First-principles data

Calculations on Ba₂ZrTiO₆ in P4/mmm (+2% uniaxial deformation along [001]) with LDA yield a theoretical bandgap of 2.14 eV. Experiment gives unstrained Ba2ZrTiO6 (alloy, Pm-3m) a band gap of 3.3 eV (diffuse reflectance).

Calculations on InGa₂BN₄ in Cm with HSE06@PBE yield a theoretical bandgap of 2.30 eV.

With MS2, we obtain for Ca₂LiGe in F-43m a theoretical bandgap of 0.00 eV.

Calculations on cristobalite-type BPO₄ (constrained to the BAsO₄ lattice) with PBEsol yield a theoretical bandgap of 7.00 eV.

Calculations on Na₄BrCl₃ in Pm-3m with HSE06@PBE yield a theoretical bandgap of 6.13 eV.

With PW91, we obtain for SnSiO₄ in Cmmm (at p = 6 GPa) a theoretical bandgap of 2.13 eV.

With PBE, we obtain for ZrTi2 in P6/mmm (+1.5% biaxial strain in the (0001) plane) a theoretical bandgap of 0.00 eV.

Calculations on SnSi4 in Cm (+2.4% biaxial strain in the (001) plane, other dimensions held) with HSEsol yield a theoretical bandgap of 0.67 eV.